Computed values

face-centered cubic palladium was studied in r2SCAN, where its Debye temperature Θ_D from the average sound velocity equals 251.3 K. Measurements on Pd (Fm-3m) find a Debye temperature of 274 K (compiled low-temperature limit).
rhombohedral potassium niobium oxide (-1.5% biaxial strain in the (0001) plane) was studied in LAK, where its electron effective mass equals 0.99 m₀.